{"compound": "Ca3HgTi4O12", "space_group": "P2_1/m", "method": "HSE06, on the structure from r2SCANh, of the electrons alone, at long wavelengths", "refractive index in HSE06": 2.309, "birefringence in HSE06": 0.041}
{"compound": "Zr2Be2C3", "space_group": "R-3m", "method": "r2SCAN", "shear modulus [GPa]": 188, "Young's modulus [GPa]": 440}
{"compound": "scandia", "space_group": "R-3c", "method": "a fit to the RPA's screening (on r2SCAN's bands)", "inverse range of the screening [Å⁻¹]": 1.46}
{"compound": "B-tantala", "method": "r2SCANh", "volume [Å³/atom]": 11.9, "experiment": "Ta2O5 (Pmmm): volume = 12.73 Å³/atom (diffraction)"}